HISS gives Rh3PuB2 in P6/mmm, no. 191 a magnetization M of 0.98 μB/atom.
r²SCAN gives MnRuAs2P2 in P2 (2 + 2 superlattice) a formation energy from the elements of -0.40 eV atom⁻¹.
r²SCAN predicts that Co2CaSiGe in I4mm, no. 107 has a mean atomic volume of 15.4 Å3/atom.
SevenNet-l3i5 (machine-learned potential) gives FeMo2Mn2 in P4/n, no. 85 (2 + 2 superlattice) a K_0 of 232 GPa.
r2SCAN+SOC gives Cu3Li in I4/mmm, no. 139 a mean atomic volume of 11.6 Å3/atom.
HSE gives ZrGeO4 in Cmmm, no. 65 a calculated density of 5.706 g/cm³, a mean nearest-neighbor separation of 1.933 Å, a cell length a of 6.505 Å, a b lattice parameter of 6.665 Å, a c of 3.059 Å and an average distance between Zr and its 6 nearest neighbours of 2.077 Å.
r²SCAN gives Cu2LuGdSi2 in P-3m1, no. 164 (1 + 1 superlattice) a theoretical electronic band gap of 0.00 eV.
GGA-PBEsol predicts that GdRbSeS in P2/m, no. 10 has a magnetization M of 1.75 μB/atom.
GGA-PBEsol predicts that CsRbCaMgSb2 in Pm (2 + 2 superlattice) has a K_0 of 20 GPa.
MACE-MPA-0 (machine-learned potential) gives GaAlCo2Cr2 in Aem2, no. 39 (2 + 2 superlattice) a K_0 of 136 GPa.
TM predicts that Al4Au3SrBaAs in P-4m2, no. 115 (2 + 2 superlattice) (remark: doubtful: it includes the strain energy of another functional's geometry) has a formation energy from the elements of -0.51 eV atom⁻¹.
r2SCAN+D3(BJ) predicts that NbSeS in P3m1, no. 156 (3 + 3 superlattice) has a mean atomic volume of 20.7 Å3/atom.
PET-OMat-S (machine-learned potential) predicts that wurtzite-derived Mg2PN3 has a mean atomic volume of 11.0 Å3/atom. In the lab, it shows a volume of 10.87 Å³/atom (diffraction).
AM05 gives Ag8InSbBi2 in P-4m2, no. 115 (2 + 2 superlattice) an electronic density of states near the Fermi level (within about 0.4 eV) of 0.326 states/eV per atom.
rVV10 gives a 2D form of NiO2 (two layers, turned 180°, O over Ni) an E_vac − E_CBM of 7.16 eV.
PBEsol+DMFT gives TiScGe in P4/nmm, no. 129 a maximum long-time d-shell magnetic moment in the paramagnetic phase of 0.299 μB, a maximum instantaneous local moment of a d shell of 1.662 μB and a quasiparticle mass enhancement of 1.220.
LDA predicts that CoTi2Sb in P21/m, no. 11 has an electronic density of states near the Fermi level (within about 0.4 eV) of 0.884 states/eV per atom.
GGA-PBEsol gives ZnTi2N in R-3m, no. 166 a formation energy from the elements of -1.15 eV atom⁻¹.
LDA predicts that La2AlFeO6 in Fm-3m (1 + 1 superlattice) has a magnetization M of 0.10 μB/atom.
r²SCAN predicts that Cd2ScLaCs2S6 in C2/m, no. 12 (1 + 1 superlattice) has a median of the optical transition energies of 6.119 eV.
HSE06+D3(BJ) gives tetragonal SnO a theoretical electronic band gap of 0.29 eV. Measurements on it find a band gap of 0.7 eV (indirect, approximate).
MACE-MPA-0 (machine-learned potential) gives ordered GaAs0.5Sb0.5 in R-3m, no. 166 a mean atomic volume of 21.4 Å3/atom.
r²SCAN predicts that TlZn2Nb in P4/mmm, no. 123 has an electronic density of states near the Fermi level (within about 0.4 eV) of 0.257 states/eV per atom.
TM gives PdTa2 in I4/mcm, no. 140 (remark: doubtful: it includes the strain energy of another functional's geometry) a formation energy from the elements of -0.07 eV atom⁻¹.
GGA-PBEsol gives SrBaOTe in Pma2, no. 28 (2 + 2 superlattice) a CBM effective mass of 0.36 m0.
r²SCAN gives YInO3 in P63/mmc (remark: doubtful) a directionally averaged hole effective mass (harmonic mean) of 1.926 m0.
r²SCAN gives MnLi2Br2Cl2 in Cmmm, no. 65 (1 + 1 superlattice) a K_0 of 24 GPa.
r²SCAN predicts that KHSO3 in P-1, no. 2 has a theoretical electronic band gap of 5.32 eV.
PET-OMat-S+D3(BJ) (machine-learned potential) gives Cu4SnGeS6 in P1 (1 + 1 superlattice) a Debye temperature derived from elastic moduli of 301.6 K.
GGA-PBEsol predicts that GaTa3 in Cmcm, no. 63 has a formation energy from the elements of -0.15 eV atom⁻¹.
LDA predicts that Ni3Cu3Pt2Co4 in Pmm2, no. 25 (1 + 1 superlattice) has a magnetization M of 0.75 μB/atom.
RPA@r2SCAN gives C15 Co2Nb in Fd-3m, no. 227 a formation energy from the elements of -0.09 eV atom⁻¹. In the lab, it shows a formation enthalpy of -13.7 kcal/mol (298 K).